Simulation summary

At the HSE12s level, the CaI4Li2 (110) surface (C2/m) (film thickness 8.6 Å) shows an electron affinity χ of 2.29 eV.

According to HSE06+D3(BJ), Br substituting for Te (site 4 of 4) in In5Ga3Te4Se4 (Pm) (1 in 8) (remark: doubtful) has a calculated max. energy gap near E_F of 0.638 eV, a net spin magnetic moment per cell of 0.000 μ_B and a highest spin magnetic moment among all atomic sites of 0.000 μ_B.

According to DFT-r2SCAN, Ir2O9Sr4 (P-3m1) has a mean density of states in a window of roughly ±0.4 eV centred on E_F of 0.260 states/eV per atom, a spin polarisation near the Fermi level of -82.02 % and a highest spin magnetic moment among all atomic sites of 1.165 μ_B.

At the DFT-r2SCAN level, the CoNi2PtSi5 (11-20) surface (P3m1) (film thickness 7.5 Å) shows a work function φ of 4.87 eV.

At the DFT-PBEsol level, Rh_{Ir} in IrO6Sr4 (R-3c) (site fraction 1/4) shows a net spin magnetic moment per cell of 3.998 μ_B and a highest spin magnetic moment among all atomic sites of 0.597 μ_B.

At the DFT-HSE06 level, orthorhombic lanthanum yttriate shows an atomic volume of 15.2 Å^3/atom.

At the DFT-HSE06 level, the (100) surface of MgPtIn (I4mm) (5.2 Å film) (remark: doubtful: it includes the strain energy of another functional's geometry) shows a γ_surf of 1.27 J/m2.

According to HISS, the O6TiZr2 (001) surface (P42/mnm) (film thickness 14.1 Å) has a calculated min. direct gap of 4.616 eV.

According to TM, neutral Ru_{Ir} (14-fold site) in Al4Ir2NiRu (P4mm) (supercell of 32 atoms) has a mean density of states in a window of roughly ±0.4 eV centred on E_F of 0.266 states/eV per atom.

According to DFT-PBEsol, Hf substituting for Sr (16-fold site) in Sr3Ag11 (C2/m) (1 in 6) has an energy of substitution of 1.96 eV.

At the DFT-r2SCAN level, Ni4O8Sr (R-3m) shows a formation energy of -1.38 eV per atom.

At the DFT-HSE06 level, Al3InP3Sb (Pm) shows an atomic volume of 23.7 Å^3/atom.

According to DFT-r2SCAN, SnSiC4N8 (P-43m) (remark: doubtful: the cell and its end members may not have kept one structure) has an energy relative to the composition-weighted average of SiC2N4 and SnC2N4 in their Pn-3m forms of -0.587 meV/atom.

According to DFT (LDA), a neutral K vacancy in KH8N3 (C2221) (48-atom cell) has a net spin magnetic moment per cell of 1 μ_B and a highest spin magnetic moment among all atomic sites of 0.163 μ_B.

At the DSH level, Te_{Br} (site 2 of 2) in Br6K2SnSr (R3) (dopant: Te, 8.33%) shows a calculated max. energy gap near E_F of 2.692 eV, a calculated E_LUMO − E_HOMO of 2.269 eV, a net spin magnetic moment per cell of 1 μ_B and a highest spin magnetic moment among all atomic sites of 0.288 μ_B.

At the MGGAC level, a (001) thin film of AlY (ca. 11 Å thick, outermost aluminum exchanged for indium) shows a mean density of states in a window of roughly ±0.2 eV centred on E_F of 0.692 states/eV per atom.

At the r2SCAN+D3(BJ)-ATM level, the AuCa2Pt (010) surface (Amm2) (film thickness 3.9 Å) shows a calculated band-gap energy of 0.00 eV.

At the r2SCAN+SOC level, the Mg3Pd (11-20) surface (P63/mmc) (film thickness 4.6 Å) (remark: doubtful: it includes the strain energy of another functional's geometry) shows a γ_surf of 0.83 J/m2.

According to DFT-r2SCAN, Cd_{In} (8-fold site) in In3La3Zn8 (C2/m) (site fraction 1/6) has an energy of substitution of 0.24 eV.

At the r2SCAN+D3(BJ) level, a sheet of BiSb5SeTe8 (Cm) (1 layer) shows an average electron effective mass of 0.12 m_e.

At the DFT-PBEsol level, the Ru2Si2Yb (100) surface (I4/mmm) (film thickness 8.3 Å) shows a work function φ of 4.37 eV.

According to TM, SSeSn (Pc) has a calculated band-gap energy of 1.61 eV. When SSeSn (alloy, P-3m1) is measured, the band gap is 1.59 eV (nanostructure, diffuse reflectance).

According to PET-MAD-S 1.6 (machine-learned potential), neutral V_{Zr} (site 1 of 2) in C4TaWZr2 (P2/m) (32-atom supercell, elemental reference states) has an energy of formation of 5.26 eV.

At the DFT-r2SCAN level, S_{As} (6-fold site) in As2CaSrZn (Cmc21) (site fraction 1/12) shows a calculated max. energy gap near E_F of 1.046 eV and a calculated E_LUMO − E_HOMO of 0.000 eV.